| compound | space group | theory | atomic volume [A^3/atom] | measured |
|---|---|---|---|---|
| rutile-type ZrO2 | P42/mnm | PET-OMAD-S (machine-learned potential) | 12.7 | ZrO2 (P21/c): volume 11.72 Å³/atom (diffraction) |